{"formula": "MgZn₂O₃", "sg": "No. 186", "case": "at p = 12 GPa", "xc": "r²SCAN", "a-axis length [Å]": 3.188, "lattice constant c [Å]": 15.02, "mass density [g/cm3]": 5.099, "nearest-neighbor distance averaged over all atoms [Å]": 1.925, "minimum first-shell distance around Zn [Å]": 1.929, "longest Zn bond length in the first coordination shell [Å]": 1.946}
{"formula": "InGa₂AlSb₄", "sg": "No. 160", "case": "under biaxial strain of +2% in the (112̄0) plane", "xc": "GGA-PBE", "a-axis length [Å]": 4.530, "lattice constant c [Å]": 44.71, "mass density [g/cm3]": 4.893, "nearest-neighbor distance averaged over all atoms [Å]": 2.743, "minimum first-shell distance around Al [Å]": 2.735, "longest Al bond length in the first coordination shell [Å]": 2.764}
{"formula": "Ba₃VF₁₀", "sg": "No. 63", "xc": "PBE+U", "a-axis length [Å]": 11.00, "b lattice parameter [Å]": 13.35, "lattice constant c [Å]": 5.994}
{"formula": "Ta₃Mo₃N₄", "sg": "No. 99", "case": "uniaxially strained by +0.5% along [110]", "xc": "GGA-PBE", "a-axis length [Å]": 3.050, "lattice constant c [Å]": 12.63, "mass density [g/cm3]": 12.53, "nearest-neighbor distance averaged over all atoms [Å]": 2.175, "minimum first-shell distance around N [Å]": 2.132, "longest N bond length in the first coordination shell [Å]": 2.272}
{"formula": "hexagonal close-packed Y", "xc": "GGA-PBE", "a-axis length [Å]": 3.654, "lattice constant c [Å]": 5.676, "mass density [g/cm3]": 4.499, "nearest-neighbor distance averaged over all atoms [Å]": 3.536, "expt.": "a = 3.65 Å (hexagonal), density = 4.469 g/cm³ (α, hcp)"}
{"formula": "NbP", "sg": "I41md", "case": "+1.5% biaxial strain in the (110) plane", "xc": "GGA-PBE", "a-axis length [Å]": 3.358, "lattice constant c [Å]": 11.61, "mass density [g/cm3]": 6.291, "nearest-neighbor distance averaged over all atoms [Å]": 2.540, "minimum first-shell distance around P [Å]": 2.540, "longest P bond length in the first coordination shell [Å]": 2.587, "expt.": "unstrained NbP (NbP type, room-temperature phase, I41md): a = 3.325, c = 11.38 Å; unstrained NbP (tetragonal, I41md): density = 6.5 g/cm³ (298 K)"}
{"formula": "rhombohedral LaGaO₃", "sg": "No. 167", "case": "initial structure: R3̄c", "xc": "GGA-PBE", "a-axis length [Å]": 5.591, "lattice constant c [Å]": 13.45, "mass density [g/cm3]": 7.024, "nearest-neighbor distance averaged over all atoms [Å]": 2.084, "d_min(Ga–any atom) [Å]": 2.002, "expt.": "a = 5.579, c = 13.54 Å (high-temperature, LaAlO3 type, high-temperature phase, hexagonal axes); LaGaO3 (perovskite, Pnma): density = 7.208 g/cm³ (from unit-cell volume)"}
{"formula": "CdI2-type SnSe₂", "xc": "rev-vdW-DF2", "a-axis length [Å]": 3.865, "lattice constant c [Å]": 6.094, "mass density [g/cm3]": 5.826, "nearest-neighbor distance averaged over all atoms [Å]": 2.746, "expt.": "a = 3.811, c = 6.137 Å (powder X-ray diffraction), density = 6.01 g/cm³ (trigonal)"}
{"formula": "Ta₂VC₃", "sg": "No. 71", "case": "under biaxial strain of -2.4% in the (100) plane", "xc": "GGA-PBEsol", "a-axis length [Å]": 3.130, "b lattice parameter [Å]": 4.261, "lattice constant c [Å]": 9.010, "mass density [g/cm3]": 12.40, "nearest-neighbor distance averaged over all atoms [Å]": 2.131, "minimum first-shell distance around C [Å]": 2.130}
{"formula": "hexagonal delafossite CuScO₂", "case": "under biaxial strain of -1% in the (0001) plane", "xc": "GGA-PBEsol", "a-axis length [Å]": 3.167, "lattice constant c [Å]": 11.37, "mass density [g/cm3]": 4.724, "nearest-neighbor distance averaged over all atoms [Å]": 1.887, "minimum first-shell distance around Sc [Å]": 2.096, "longest Sc bond length in the first coordination shell [Å]": 2.096, "expt.": "unstrained CuScO2 (P63/mmc): a = 3.223, c = 11.413 Å"}
{"formula": "Ta2Si", "sg": "I4/mcm", "case": "+1% biaxial strain in the (001) plane", "xc": "GGA-PBEsol", "a-axis length [Å]": 6.205, "lattice constant c [Å]": 5.004, "mass density [g/cm3]": 13.44, "nearest-neighbor distance averaged over all atoms [Å]": 2.593, "minimum first-shell distance around Si [Å]": 2.502, "longest Si bond length in the first coordination shell [Å]": 2.638, "expt.": "unstrained Ta2Si (CuAl2 type, I4/mcm): a = 6.157, c = 5.04 Å; unstrained Ta2Si (I4/mcm): density = 13.54 g/cm³ (X-ray)"}
{"formula": "Mg₂ZnO₃", "sg": "No. 156", "xc": "LDA", "a-axis length [Å]": 3.239, "lattice constant c [Å]": 15.16, "mass density [g/cm3]": 3.908, "nearest-neighbor distance averaged over all atoms [Å]": 1.952, "minimum first-shell distance around O [Å]": 1.942, "longest O bond length in the first coordination shell [Å]": 1.973}
{"formula": "Sr3Ge2As4", "sg": "P21/c", "case": "-2% biaxial strain in the (001) plane", "xc": "GGA-PBEsol", "a-axis length [Å]": 7.441, "b lattice parameter [Å]": 18.05, "lattice constant c [Å]": 7.536, "mass density [g/cm3]": 4.976, "nearest-neighbor distance averaged over all atoms [Å]": 2.654, "minimum first-shell distance around Sr [Å]": 3.077, "expt.": "Sr3Ge2As4 (P21/c): a = 7.625, b = 18.514, c = 7.47 Å (diffraction structure determination, on the paper's own axes)"}
{"formula": "FeCo₂IrAl₈", "sg": "No. 123", "case": "at p = 4 GPa", "xc": "GGA-PBEsol", "a-axis length [Å]": 5.619, "lattice constant c [Å]": 5.629, "mass density [g/cm3]": 5.435, "nearest-neighbor distance averaged over all atoms [Å]": 2.422, "average Ir-site bond length (8 nearest neighbors) [Å]": 2.493}
{"formula": "ordered NiSi₀.₂₅Ge₀.₇₅", "sg": "No. 6", "case": "at p = 1.5 GPa", "xc": "GGA-PBEsol", "a-axis length [Å]": 5.236, "b lattice parameter [Å]": 3.431, "lattice constant c [Å]": 5.653, "mass density [g/cm3]": 7.861, "nearest-neighbor distance averaged over all atoms [Å]": 2.305, "minimum first-shell distance around Ni [Å]": 2.257}
{"formula": "ordered Ge₀.₅Si₀.₅O₂", "sg": "No. 4", "xc": "GGA-PBEsol", "a-axis length [Å]": 4.999, "b lattice parameter [Å]": 5.038, "lattice constant c [Å]": 7.037, "mass density [g/cm3]": 3.087, "nearest-neighbor distance averaged over all atoms [Å]": 1.665, "angle β between the conventional lattice vectors a and c [degrees]": 90.21}
{"formula": "wurtzite CdSe", "sg": "No. 186", "case": "under biaxial strain of -0.8% in the (0001) plane", "xc": "GGA-PBEsol", "a-axis length [Å]": 4.274, "lattice constant c [Å]": 7.082, "mass density [g/cm3]": 5.674, "nearest-neighbor distance averaged over all atoms [Å]": 2.628, "minimum first-shell distance around Se [Å]": 2.628, "longest Se bond length in the first coordination shell [Å]": 2.637, "expt.": "unstrained CdSe (P63mc): a = 4.299, c = 7.015 Å (300 K); unstrained CdSe (cadmoselite, wurtzite type, P63mc): density = 5.66 g/cm³ (X-ray density)"}
{"formula": "CdSnO₃", "sg": "No. 12", "case": "uniaxially strained by -2.4% along [010]", "xc": "r²SCAN", "a-axis length [Å]": 12.10, "b lattice parameter [Å]": 3.178, "lattice constant c [Å]": 7.373, "mass density [g/cm3]": 6.829, "nearest-neighbor distance averaged over all atoms [Å]": 2.057, "minimum first-shell distance around Sn [Å]": 1.989, "expt.": "unstrained CdSnO3 (perovskite type, Pnma): density = 7.615 g/cm³ (X-ray cell volume)"}
{"formula": "Mg₂CdO₃", "sg": "No. 12", "case": "under biaxial strain of +0.75% in the (100) plane", "xc": "GGA-PBEsol", "a-axis length [Å]": 13.52, "b lattice parameter [Å]": 3.119, "lattice constant c [Å]": 6.309, "mass density [g/cm3]": 5.378, "nearest-neighbor distance averaged over all atoms [Å]": 2.127, "minimum first-shell distance around Cd [Å]": 2.259}
{"formula": "Cs₂AgInCl₆ double perovskite", "sg": "No. 225", "case": "uniaxially strained by +1% along [111]", "xc": "GGA-PBEsol", "a-axis length [Å]": 10.39, "mass density [g/cm3]": 4.151, "nearest-neighbor distance averaged over all atoms [Å]": 2.771, "minimum first-shell distance around Ag [Å]": 2.662, "longest Ag bond length in the first coordination shell [Å]": 2.662, "mean transverse strain ε_trans [%]": -0.339, "expt.": "unstrained Cs2AgInCl6 (cubic double perovskite (elpasolite), Fm-3m): a = 10.481 Å (powder XRD)"}
{"formula": "T-La₂CuO₄", "sg": "No. 139", "case": "uniaxially strained by +1% along [001]", "xc": "r²SCAN", "a-axis length [Å]": 3.772, "lattice constant c [Å]": 13.30, "mass density [g/cm3]": 7.114, "nearest-neighbor distance averaged over all atoms [Å]": 2.146, "minimum first-shell distance around La [Å]": 2.341, "longest La bond length in the first coordination shell [Å]": 2.341, "expt.": "unstrained La2CuO4 (Cmce): density = 7.03 g/cm³ (single crystal, annealed in N2); unstrained La2CuO4 (tetragonal K2NiF4 type, I4/mmm): a = 3.778, c = 13.093 Å"}
{"formula": "B2 TiRu", "sg": "No. 221", "xc": "GGA-PBEsol", "a-axis length [Å]": 3.046, "mass density [g/cm3]": 8.751, "nearest-neighbor distance averaged over all atoms [Å]": 2.638, "minimum first-shell distance around Ti [Å]": 2.638, "longest Ti bond length in the first coordination shell [Å]": 2.638, "expt.": "a = 3.067 Å (B2)"}
{"formula": "ZrGeO₄", "sg": "No. 65", "case": "at p = 4.5 GPa", "xc": "GGA-PBEsol", "a-axis length [Å]": 6.490, "b lattice parameter [Å]": 6.626, "lattice constant c [Å]": 3.046, "mass density [g/cm3]": 5.777, "nearest-neighbor distance averaged over all atoms [Å]": 1.928, "minimum first-shell distance around Zr [Å]": 2.050}
{"formula": "PbNi₂O₃", "sg": "No. 65", "case": "at p = 2 GPa", "xc": "r²SCAN", "a-axis length [Å]": 3.715, "b lattice parameter [Å]": 11.62, "lattice constant c [Å]": 3.667, "mass density [g/cm3]": 7.816, "nearest-neighbor distance averaged over all atoms [Å]": 1.993, "minimum first-shell distance around Ni [Å]": 1.865}
{"formula": "NaCr₂S₄", "sg": "No. 10", "xc": "GGA-PBE", "a-axis length [Å]": 5.886, "b lattice parameter [Å]": 3.460, "lattice constant c [Å]": 6.889, "mass density [g/cm3]": 3.021, "nearest-neighbor distance averaged over all atoms [Å]": 2.453, "angle β between the conventional lattice vectors a and c [degrees]": 90.49}
{"formula": "MoAlGe", "sg": "No. 153", "case": "under biaxial strain of -1.2% in the (0001) plane", "xc": "GGA-PBEsol", "a-axis length [Å]": 4.746, "lattice constant c [Å]": 6.699, "mass density [g/cm3]": 7.455, "nearest-neighbor distance averaged over all atoms [Å]": 2.616, "minimum first-shell distance around Ge [Å]": 2.612, "longest Ge bond length in the first coordination shell [Å]": 2.755}
{"formula": "Hg₃SeTe₂", "sg": "No. 156", "xc": "GGA-PBEsol", "a-axis length [Å]": 4.522, "lattice constant c [Å]": 11.06, "mass density [g/cm3]": 7.938, "nearest-neighbor distance averaged over all atoms [Å]": 2.739, "minimum first-shell distance around Te [Å]": 2.794, "longest Te bond length in the first coordination shell [Å]": 2.822}
{"formula": "GeSb₂Se₂Te₂", "sg": "No. 44", "xc": "GGA-PBEsol", "a-axis length [Å]": 5.746, "b lattice parameter [Å]": 5.941, "lattice constant c [Å]": 11.77, "mass density [g/cm3]": 6.027, "nearest-neighbor distance averaged over all atoms [Å]": 2.704}
{"formula": "Ni₂SiGe₂", "sg": "No. 194", "xc": "GGA-PBE", "a-axis length [Å]": 3.792, "lattice constant c [Å]": 11.58}
{"formula": "SnGe₂Se₃", "sg": "No. 12", "case": "at p = 6 GPa", "xc": "GGA-PBE", "a-axis length [Å]": 20.64, "b lattice parameter [Å]": 3.969, "lattice constant c [Å]": 6.907, "mass density [g/cm3]": 6.230, "nearest-neighbor distance averaged over all atoms [Å]": 2.768, "minimum first-shell distance around Ge [Å]": 2.735}
{"formula": "PbHf3Se8", "sg": "Cmmm", "case": "-1.5% uniaxial strain along [010]", "xc": "GGA-PBEsol", "a-axis length [Å]": 8.964, "b lattice parameter [Å]": 8.953, "lattice constant c [Å]": 7.932, "mass density [g/cm3]": 7.170, "nearest-neighbor distance averaged over all atoms [Å]": 2.615, "minimum first-shell distance around Hf [Å]": 2.574}
{"formula": "MgZn5O6", "sg": "Cm", "case": "-2% uniaxial strain along [100]", "xc": "GGA-PBEsol", "a-axis length [Å]": 11.59, "b lattice parameter [Å]": 3.271, "lattice constant c [Å]": 7.704, "mass density [g/cm3]": 5.251, "nearest-neighbor distance averaged over all atoms [Å]": 1.967, "minimum first-shell distance around Zn [Å]": 1.966}